Simulation summary

MnCo3Si4 in R3 | r2SCAN | cell volume per atom 10.8 Å³/atom
K2HfTe3 in P21/m, No. 11 | r2SCAN+rVV10 | cell volume per atom 34.3 Å³/atom
ScAu in Pm-3m | r2SCAN | cell volume per atom 19.4 Å³/atom; vs observed: volume = 19.14 Å³/atom (diffraction)
Sr5Pt2Zn5 in C2/m, No. 12 | r2SCAN | cell volume per atom 27.3 Å³/atom